HSE03 run on rhombohedral TiSiC₂ (R3m) finished: computed widest gap near the Fermi level = 1.931 eV, computed gap between filled and empty levels = 1.931 eV
HSE06@PBE run on ferroelectric LiNbO₃ finished: computed smallest direct gap = 5.494 eV; vs expt.: smallest direct gap 4.12 eV (optical absorption)
DFT (r2SCAN) run on Zr2Fe (I4/mcm), Cu substituting for Fe, 1 in 8 finished: lattice constant a = 6.276 Å, lattice constant c = 5.694 Å, mean distance from the doped site to its 10 nearest neighbours = 2.780 Å, change in volume per atom = 0.633 %
DFT (r2SCAN) run on monoclinic W₆MoN₇ (Cm), V_W (q = 0) defect (site 3 of 6), 42-atom cell, from the pure elements (remark: doubtful: it includes the strain energy of another functional's geometry) finished: defect formation energy = -3.11 eV